With r2SCAN, we obtain for double perovskite Ca₂O₆WZn a calculated minimum direct band gap of 3.53 eV.
Calculations on FeSi4P4 (P1) with HSE06 yield a calculated minimum direct band gap of 2.11 eV. As measured, FeSi4P4 (P1) has a smallest direct gap of 1.29 eV (powder, diffuse reflectance).